Calculated properties

| Compound | Space group | System | Theory | Remark | Calculated smallest valence-to-conduction band gap at the same k-point [eV] | experiment |
|---|---|---|---|---|---|---|
| CdMg4O6Zn | No. 6 | biaxial ε∥ = -1%, (001) plane | mBJ | - | 4.364 | - |
| InGa2Al3N6 | Cm | +0.5% uniaxial strain along [001] | DFT (LDA) | - | 2.016 | - |
| Ge2Si3 | No. 12 | biaxial ε∥ = -2%, (001) plane | DFT-PBEsol | - | 0.790 | - |
| Mo2Se3Te | No. 156 | -1% [11-20] uniaxial strain | HSE06@PBE | - | 1.741 | Mo2Se3Te (alloy, P63/mmc): optical gap = 1.42 eV (1 layer, photoluminescence peak) |
| BrCdI | No. 115 | - | DFT (LDA) | - | 1.650 | - |
| AlB2In3N6 | No. 8 | under 10 GPa | DFT-PBEsol | - | 0.656 | - |
| α-germanium telluride | - | +2.4% [0001] uniaxial strain | HSE06@PBE | doubtful: the step to a band edge, which was taken from another method's bands, may not hold here | 0.888 | - |
| magnesium sulfide | No. 186 | biaxial ε∥ = +1.5%, (0001) plane | HSE06@PBE | - | 4.285 | - |
| SnSSe | Cm | - | DFT-PBE | - | 0.472 | - |
| Bi4GeSnTe8 | No. 12 | - | GLLB-SC | - | 0.810 | - |
| CdPbSSe | No. 186 | - | DFT-PBEsol | - | 1.191 | - |
| HfO6Si2 | No. 21 | - | HSEsol | - | 6.819 | - |
| AlAs2Ga4P3 | No. 8 | - | HSE06@PBE | - | 2.310 | - |
| MoS4W | No. 187 | - | WC | - | 1.393 | MoS4W (alloy, P63/mmc): smallest direct gap = 1.92 eV (80 K, reflectance) |
| LaScO3 | P-3m1 | - | HSEsol | - | 4.571 | LaScO3 (Pnma): band gap = 6.0 eV (onset of optical conductivity) |
| cubic zirconia | - | - | PBE0@PBE | - | 6.364 | ZrO2 (monoclinic, P21/c): smallest direct gap = 5.3 eV (electron energy loss spectroscopy) |